Calculated properties

Formula & Space group & System & Method & Remark & Result & observed \\
\hline
ZrHf$_2$C$_2$N(11$\bar{2}$0) slab & P3m1, No. 156 & film thickness 8.1 Å & MACE-MPA-0 (machine-learned potential) & - & surface formation energy 3.03 J/m² & - \\
HfRh3In2 & Cmmm & - & MACE-MPA-0 (machine-learned potential) & doubtful: it relaxed to a cell whose proportions differ from the given one's by over 8% & K$_0$ 132 GPa & - \\
AIS & Pmn2$_1$, No. 31 & substitutional P impurity at the S site ($\mathrm{P_{S}}$) (next to 1 Ag and 3 In), substitution level 1/16 & HSE & - & density of states N(E) averaged over approximately E$_F$ ± 0.4 eV 0.103 states/eV per atom & - \\
GaB2P3 & Imm2 & (100) surface, 10.1 Å film & r²SCAN & - & electron affinity χ 4.77 eV & - \\
Fe$_3$B$_2$(101) slab & P4/mbm, No. 127 & film thickness 7.5 Å & GGA-PBEsol & - & average distance from each atom to its closest neighbor 1.974 Å; film thickness t from the outermost nuclear positions 6.741 Å; separation of the closest pair of atoms 1.778 Å & - \\
dolerophanite (Cu$_2$SO$_5$) & - & - & LDA+U & - & maximum local spin moment 0.000 Bohr magnetons & ordered moment = 0.86 μB (monoclinic dolerophanite, for Cu, 1.5 K, neutron powder diffraction) \\
ZnSb$_2$(001) slab & P2$_1$/c, No. 14 & film thickness 8.6 Å & HSEsol+SOC & - & computed band gap 1.12 eV & - \\
Al$_2$NiIr$_2$MnHf$_2$ & P$\bar{4}$m2, No. 115 & - & r²SCAN & - & cell length a 4.358 Å; lattice constant c 6.206 Å; mass density 12.81 g/cc; average distance from each atom to its closest neighbor 2.661 Å; average distance d$_{avg}$ from Ni to the 8 nearest atoms 2.692 Å & - \\
SnRh$_3$(10$\bar{1}$0) slab & P6$_3$/mmc, No. 194 & film thickness 14.5 Å & OFR2 & doubtful & density of states N(E) averaged over approximately E$_F$ ± 0.2 eV 0.827 states/eV per atom & - \\
AlHf$_2$N MAX phase & P6$_3$/mmc, No. 194 & neutral N monovacancy ($\mathrm{V_{N}}$), periodic cell with 32 atoms & OFR2 & - & density of states N(E) averaged over approximately E$_F$ ± 0.4 eV 0.448 states/eV per atom & - \\
Bi$_5$SbS$_3$Te$_6$ & Cm, No. 8 & two-dimensional crystal, 1 ML & HISS+SOC & - & computed band gap 0.57 eV & - \\
La$_4$SrTe$_5$ & I4/mmm, No. 139 & - & BEEF-vdW & doubtful: it includes the strain energy of another functional's geometry & formation energy from the elements -1.60 eV/atom & - \\
lithia & P4$_2$/mnm, No. 136 & substitutional S impurity at the O site ($\mathrm{S_{O}}$), substitution level 1/8 & SCAN & doubtful: it includes the strain energy of another functional's geometry & substitution energy 2.60 eV & - \\
RuCoPbO6 & P312 & (11-20) surface, 5.0 Å film & GGA-PBEsol & - & computed band gap 0.28 eV & - \\
TiAl3-type Pt$_3$V & - & substitutional Pd impurity at the Pt site ($\mathrm{Pd_{Pt}}$) (site 1 of 2), substitution level 1/24 & SevenNet-0 (machine-learned potential) & - & substitution energy 0.18 eV & - \\
Sn$_6$CuAu$_5$(10$\bar{1}$0) slab & P$\bar{3}$1m, No. 162 & film thickness 6.4 Å & GGA-PBEsol & - & surface formation energy 0.81 J/m² & - \\